crystal & space group & theory & mean atomic volume [Å3/atom] & experimental value \\
\hline
monoclinic GaInO3 & C2/m & vdW-DF-cx & 12 & GaInO3 (P63/mmc): volume 11.42 Å³/atom (diffraction) \\